Computed values

Task: estimate the DFT (PBEsol) result for a neutral Be vacancy (site 4 of 5) in Be5O4S (space group R3m) (40-atom cell, from the pure elements).
Answer: formation enthalpy 3.02 eV

Task: estimate the DFT-LDA result for ordered In0.4Ga0.4Al0.2P (space group R3m, #160).
Answer: electron effective mass m* 0.08 m0

Task: estimate the DFT (PBE) result for a neutral Mo vacancy defect (Vac_Mo) in MoTiTe4 (space group P-6m2, #187) (pure-element reservoirs, 24-atom supercell) (remark: doubtful: it includes the strain energy of another functional's geometry).
Answer: formation enthalpy 2.82 eV

Task: estimate the DFT (PBE) result for tetragonal TiPbO3 (remark: doubtful: it relaxed to a cell whose proportions differ from the given one's by over 8%).
Answer: calculated maximum bandgap in the neighbourhood of the Fermi energy 1.880 eV and calculated E_gap (HOMO-LUMO) 1.880 eV

When AlBaGe (P-6m2) is measured, a = 4.351, c = 5.14 Å (experimental lattice constant quoted from Evans et al.).
Q: What does r2SCAN meta-GGA give for AlBaGe (space group P-6m2, #187)?
A: The unit-cell edge length a is 4.349 Å and the lattice constant c is 5.207 Å.

Q: What does DFT-LDA give for a nanosheet of ordered Sn0.5Ge0.5S (space group Pmc21, #26) (4-layer slab) (remark: doubtful)?
A: The ionization energy is 5.22 eV.

Q: What does MACE-MPA-0 (machine-learned potential) give for the (0001) surface of Ag3Zn (space group P63/mmc, #194) (6.9 Å thin film)?
A: The surface energy per unit area is 0.71 J/m^2.

Task: estimate the rev-vdW-DF2 result for TaScS6 (space group Pm, #6).
Answer: average volume per atom 19.4 Å3/atom

Q: What does DFT (PBEsol) give for CoIrGeSi (space group P21, #4)?
A: The unit-cell edge length a is 4.653 Å, the lattice parameter b is 4.618 Å, the lattice constant c is 4.699 Å, the density ρ is 11.57 g cm⁻³, the average nearest-neighbor distance is 2.383 Å and the lattice parameter β (conventional cell) is 90.87 degrees.

Task: estimate the DFT (PBE) result for La4InSnGe4 (space group P4/m).
Answer: density of states within about 0.4 eV of the Fermi energy 0.484 states/eV per atom

Q: What does MACE-MPA-0 (machine-learned potential) give for ordered Li2Se0.75S0.25 (space group Pm-3m, #221)?
A: The G_H is 27.59 GPa, the modulus of elasticity (Hill average) is 65.04 GPa, the maximum phonon frequency at Γ (simulation cell) is 421.2 cm-1, the mixing energy relative to Li2S and Li2Se in the Fm-3m structure is 6.781 meV/atom, the isotropic Poisson ratio (VRH) is 0.178 and the aggregate compressional wave velocity V_P is 5.278 km s⁻¹.

Q: What does r2SCAN+rVV10 give for the (010) surface of PtNiGe2 (space group P21/m) (5.5 Å film)?
A: The calculated bandgap is 0.00 eV.

Task: estimate the DFT (PBEsol) result for CuAuTi2 (space group P4mm, #99).
Answer: unit-cell edge length a 3.192 Å, lattice constant c 5.933 Å, density ρ 9.783 g cm⁻³, average nearest-neighbor distance 2.660 Å and shortest nearest-neighbor distance 2.618 Å

Task: estimate the PET-OMAD-S (machine-learned potential) result for AlCu3 (space group Pmmn, #59).
Answer: average volume per atom 12.0 Å3/atom

Task: estimate the PBE0@PBE result for the (001) surface of ordered Si0.5Ge0.5 (space group C2/m, #12) (13.4-Å-thick slab passivated with hydrogen).
Answer: calculated direct gap E_g,dir 2.463 eV

Experiment gives WO3 (P21/c) a smallest direct gap of 3.5 eV (direct optical gap, photoelectrochemical).
Q: What does DFT (PBE) give for hexagonal WO3 (space group P6/mmm)?
A: The calculated direct gap E_g,dir is 1.413 eV.